| Formula | Space group | Theory | Bulk modulus [GPa] | expt. |
|---|---|---|---|---|
| Pd2AuIn2 | P3m1 | PET-OMat-S (machine-learned potential) | 93 | - |
| Zr3AgZn2 | P4/mmm | HSE06 | 110 | - |
| TaFeIrAl | F-43m | PBEsol | 244 | - |
| TiGe2C3 | P6_3mc | PET-MAD-S 1.6+D3(BJ) (machine-learned potential) | 160 | - |
| Li4ZnAs2 | R-3m | PBEsol | 31 | - |
| HfAl7 | Fm-3m | PET-OMat-S (machine-learned potential) | 100 | - |
| BaBS3 | P1 | SevenNet-0 (machine-learned potential) | 20 | - |
| HfTaPdSb3 | I212121 | PET-MAD-S 1.6 (machine-learned potential) | 118 | - |
| La2Bi2O4SeS | Pm | MACE-MPA-0 (machine-learned potential) | 62 | - |
| CaCo2SiP | I4mm | PET-OMat-S (machine-learned potential) | 110 | - |
| GaAlBP3 | C2221 | PBEsol | 105 | - |
| CuInI4 | I-4 | PBEsol | 9 | - |
| TiV2C2 | Immm | PET-OMAD-S (machine-learned potential) | 205 | - |
| La2GaAl2Ge | P-6m2 | SevenNet-0 (machine-learned potential) | 64 | - |
| Sn3STe3Se2 | P1 | rVV10 | 41 | - |
| ZrAu2 | I4/mmm | PBEsol | 168 | - |
| MgY2Ag | Fm-3m | LDA | 63 | - |
| Y3RhZn2 | P4/mmm | HSE06 | 73 | - |
| K2MgZnF6 | Fm-3m | PBEsol | 77 | - |
| Nb9Fe2Ru | C2/m | PBEsol | 210 | - |
| Sc2HfO | P6_3/mmc | PBEsol | 113 | - |
| NaBaTeF | P4/nmm | PET-MAD-S 1.6 (machine-learned potential) | 32 | - |
| ZrHfAlC | P-3m1 | MACE-MPA-0 (machine-learned potential) | 137 | - |
| Ti3AlC | Pm-3m | r2SCAN | 162 | bulk modulus 140.4 GPa (powder) |
| TiP4 | C2/m | PBEsol | 113 | - |
| Ru4NiRh3P4 | P-43m | HSEsol | 281 | - |
| NbTiSi4 | C2/m | PET-OMAD-S (machine-learned potential) | 146 | - |
| IrGe | P2_13 | PBEsol | 229 | - |
| Y2ScAlN4 | Pmmm | PBEsol | 187 | - |
| ZnCd4SeTe4 | Imm2 | PBEsol | 45 | - |
| ScZnAlO4 | R3m | PBEsol | 187 | - |
| Li2AuAs | P6_3/mmc | PBEsol | 58 | - |